{"compound": "Ba₂PbS₃", "space_group": "P3̄m1", "method": "WC", "remark": "doubtful", "hole conductivity effective mass (directional harmonic mean) [m_e]": 0.472}
{"compound": "AlGaIn₂PSb₃", "space_group": "P1", "method": "PBEsol+D3(BJ)", "remark": "doubtful: the gap is so narrow that the bands may be inverted", "hole conductivity effective mass (directional harmonic mean) [m_e]": 0.050}
{"compound": "Cs3AgAuCl2Br3", "space_group": "I4mm", "method": "DFT-PBEsol", "hole conductivity effective mass (directional harmonic mean) [m_e]": 2.077, "maximum phonon frequency at Γ (simulation cell) [cm⁻¹]": 190.0}
{"compound": "AsPSiZn", "space_group": "Cc", "method": "DFT-PBEsol", "hole conductivity effective mass (directional harmonic mean) [m_e]": 0.210, "Voigt–Reuss–Hill shear modulus [GPa]": 49.75, "Young's modulus E in the Hill approximation [GPa]": 124.5, "polycrystalline Poisson's ratio ν (Hill average)": 0.252, "aggregate compressional wave velocity V_P [km/s]": 6.010, "speed of sound (shear waves, polycrystal) [km/s]": 3.462}
{"compound": "Cl₆K₂PbSn", "space_group": "R3", "method": "DFT-PBEsol", "hole conductivity effective mass (directional harmonic mean) [m_e]": 0.438, "Voigt–Reuss–Hill shear modulus [GPa]": 5.41, "Young's modulus E in the Hill approximation [GPa]": 14.96, "single-crystal elastic constant C11 [GPa]": 30.65, "single-crystal elastic constant C12 [GPa]": 20.99}
{"compound": "BaSr3AsBiO", "space_group": "I4mm", "method": "r2SCAN+D3(BJ)-ATM", "hole conductivity effective mass (directional harmonic mean) [m_e]": 0.307, "mixing enthalpy with respect to I4mm Sr₄AsBiO and I4mm Ba₄AsBiO [meV per atom]": -12.47}
{"compound": "beta-strontium cyanamide", "system": "at 8 GPa", "method": "DFT-PBEsol", "hole conductivity effective mass (directional harmonic mean) [m_e]": 0.769}
{"compound": "Pb₂SrTe₃", "space_group": "P3̄m1", "method": "DFT (r2SCAN)", "hole conductivity effective mass (directional harmonic mean) [m_e]": 0.268}
{"compound": "Ca2HfS4", "space_group": "I4/mmm", "method": "DFT (r2SCAN)", "hole conductivity effective mass (directional harmonic mean) [m_e]": 0.710}
{"compound": "YGaN2", "space_group": "P2/m", "method": "hybrid DFT (HSE06)", "remark": "doubtful", "hole conductivity effective mass (directional harmonic mean) [m_e]": 0.467}
{"compound": "As₄BeGeMgSi", "space_group": "I4̄", "method": "DFT (r2SCAN)", "hole conductivity effective mass (directional harmonic mean) [m_e]": 0.244}
{"compound": "AgInSe₅Zn₃", "space_group": "P1", "method": "DFT (r2SCAN)", "hole conductivity effective mass (directional harmonic mean) [m_e]": 0.321, "Voigt–Reuss–Hill shear modulus [GPa]": 21.94, "Young's modulus E in the Hill approximation [GPa]": 58.52, "polycrystalline Poisson's ratio ν (Hill average)": 0.334, "aggregate compressional wave velocity V_P [km/s]": 4.011}
{"compound": "Mg4Cu4AsP3", "space_group": "I4mm", "method": "hybrid DFT (HSE06)", "hole conductivity effective mass (directional harmonic mean) [m_e]": 0.168, "mixing enthalpy with respect to P4/nmm MgCuAs and P4/nmm MgCuP [meV per atom]": 4.034}
{"compound": "InS₃Sb", "space_group": "C2/m", "method": "DFT (LDA)", "hole conductivity effective mass (directional harmonic mean) [m_e]": 0.765}
{"compound": "Ca2CrSbO6", "space_group": "C2/m", "method": "DFT (r2SCAN)", "hole conductivity effective mass (directional harmonic mean) [m_e]": 2.288, "Voigt–Reuss–Hill shear modulus [GPa]": 87.85, "Young's modulus E in the Hill approximation [GPa]": 226.2, "max. atomic spin moment m_s [μ_B]": 2.549, "polycrystalline Poisson's ratio ν (Hill average)": 0.288, "aggregate compressional wave velocity V_P [km/s]": 7.645, "experiment": "Ca2CrSbO6 (P21/c): ordered moment 2.6 μB (for Cr, low-temperature neutron powder diffraction)"}
{"compound": "K3BrCl2F6", "space_group": "C2/m", "method": "DFT (r2SCAN)", "remark": "doubtful", "hole conductivity effective mass (directional harmonic mean) [m_e]": 3.718}